Calculated properties

TaSiC2 in #156, nitrogen incorporated on the carbon sublattice (N(C)) (site 3 of 6), substitution level 1/18 | GGA-PBE (remark: doubtful: it includes the strain energy of another functional's geometry) | substitutional energy: -1.8 eV
AlVO4 in I-4m2, (100) surface, 7.4 Å film | r²SCAN | ionization potential (IP): 8.4 eV
MoCo2B4 in Immm, (100) surface, 7.6 Å film | LDA | surface energy σ: 3.6 J m⁻²
Sn2GeSi in #156, indium incorporated on the tin sublattice (In(Sn)) (next to 4 Ge), substitution level 1/16 | PBE+D3 | electronic DOS in a window of about ±0.4 eV centered on the Fermi energy: 0.141 states/eV per atom
Ti8C2SeS in C222 | PET-MAD-S 1.6 (machine-learned potential) | v_t (polycrystal): 3.373 km s⁻¹ | θ_D from elastic constants: 447.7 K
TiWSi2 in #25, neutral missing silicon atom (v(Si)) (next to 6 Si, 2 Ti and 4 W), 32-atom supercell, referenced to the pure elements | PET-OMat-S (machine-learned potential) | ΔE_f: 2.4 eV
SnGeO4 in #14, (001)-oriented surface, 7.4 Å thick film | HSE06 | calculated lowest direct bandgap: 2.261 eV
Ni2Pt2MoTi in #8, (010)-oriented surface, 8.2 Å thick film | LDA | electronic DOS in a window of about ±0.2 eV centered on the Fermi energy: 0.851 states/eV per atom
W3Ge2Si4 in C2/m, Al substituting for Si (next to 2 Ge, 3 Si and 5 W), 1 in 12 | r²SCAN+SOC | electronic DOS in a window of about ±0.4 eV centered on the Fermi energy: 0.184 states/eV per atom
Mo2W5C7 in #8, neutral missing carbon atom (v(C)) (site 6 of 7), 42-atom host supercell | r²SCAN | electronic DOS in a window of about ±0.4 eV centered on the Fermi energy: 0.184 states/eV per atom
HgMgS2 in #123 | GGA-PBEsol | electronic DOS in a window of about ±0.2 eV centered on the Fermi energy: 0.228 states/eV per atom | Fermi velocity averaged over the Fermi surface: 5.450 10⁵ m/s
Fe5B2Si in #140 | SCAN | electronic DOS in a window of about ±0.4 eV centered on the Fermi energy: 0.578 states/eV per atom | spin polarization near E_F: -38.83 % | maximum spin magnetic moment on a single atom: 2.370 μB
TiHfS4 in #65, vanadium incorporated on the hafnium sublattice, substitution level 1/4 | HSE06 (remark: doubtful: the k-points may have missed a band edge, or a crossing of bands) | calculated widest gap in the density of states around E_F: 0.605 eV | calculated occupied-unoccupied gap: 0.605 eV
Ag3AsS3 in #161, neutral missing silver atom (v(Ag)), 28-atom supercell, referenced to the pure elements | GGA-PBEsol | ΔE_f: 0.2 eV
IrPdGe in P4/nmm, Ga substituting for Ge, 1 in 8 | r²SCAN | electronic DOS in a window of about ±0.4 eV centered on the Fermi energy: 0.640 states/eV per atom
CdSc3 in #194, (0001)-oriented surface, 10.4 Å thick film | GGA-PBE | nearest-neighbor distance averaged over all atoms: 3.133 Å | distance between the top and bottom atomic planes of the slab: 7.857 Å | shortest interatomic distance: 3.102 Å
SnSi3 in P3m1, (11-20) surface, 8.0 Å film, hydrogen-capped | GGA-PBEsol | electron affinity χ: 3.2 eV
Ti4Ge3Si5 in #5, neutral antisite titanium on the germanium sublattice (Ti(Ge)) (site 3 of 3), 36-atom host supercell | GGA-PBEsol | electronic DOS in a window of about ±0.4 eV centered on the Fermi energy: 0.437 states/eV per atom
face-centered cubic Co | r²SCAN | electronic DOS in a window of about ±0.2 eV centered on the Fermi energy: 0.642 states/eV per atom | Fermi velocity averaged over the Fermi surface: 5.476 10⁵ m/s | spin polarization near E_F: -59.83 % | maximum spin magnetic moment on a single atom: 1.942 μB [experimental value: Co (cubic close-packed (fcc), nanocrystalline, Fm-3m): ordered moment 1.8 μB (film, 21.6 nm, for Co, 300 K, SQUID magnetometry)]
BaLiAgGeSe4 in I-4 | r²SCAN | unit-cell parameter a: 7.069 Å | lattice parameter c: 8.434 Å
WSi2, (110)-oriented film, thickness ≈ 11 Å, Mo substituted for the outermost W | GGA-PBE | vacuum work function: 4.3 eV
Ir2MgSi in #225, (110)-oriented surface, 6.3 Å thick film | optB88-vdW | calculated energy band gap: 0.0 eV
Ti3NbSi2Ge2 in #6, gallium incorporated on the silicon sublattice (Ga(Si)) (site 1 of 2), substitution level 1/8 | PBE+rVV10L (remark: doubtful: it includes the strain energy of another functional's geometry) | substitutional energy: 0.3 eV
LiAg3Mg2C4O12 in P1 | GGA-PBEsol | avg. distance from Li to its 3 NNs: 1.992 Å
InAgKCsCl6 in #216 | GGA-PBEsol | density ρ: 3.675 g/cc | nearest-neighbor distance averaged over all atoms: 2.758 Å | unit-cell parameter a: 10.32 Å | avg. distance from Cs to its 12 NNs: 3.648 Å | avg. distance from K to its 12 NNs: 3.648 Å
PbSnO2 in P4mm, sheet, 2 layers | HSE06@PBE | calculated energy band gap: 2.1 eV
HfOS in P213, (001) surface, 11.3 Å film | GGA-PBEsol | surface energy σ: 1.7 J m⁻²
CuZnAl4 in I422, Li substituting for Cu, 1 in 4 | PET-OMat-S (machine-learned potential) | substitutional energy: 0.4 eV
Ni2Pt2SiGe3 in #6, neutral missing platinum atom (v(Pt)) (next to 4 Ge, 4 Ni and 2 Si), 32-atom host supercell | GGA-PBEsol | electronic DOS in a window of about ±0.4 eV centered on the Fermi energy: 0.326 states/eV per atom
ScAgS2 in #160, (11-20)-oriented surface, 3.8 Å thick film | HSE06 | calculated energy band gap: 3.1 eV
V2Cl2FBr3, 2D sheet | r²SCAN+rVV10 (remark: doubtful) | electron affinity χ: 5.8 eV
SnTiSe4 in #10, 2D sheet, 1L | PBE+D3(BJ) | vacuum work function: 5.6 eV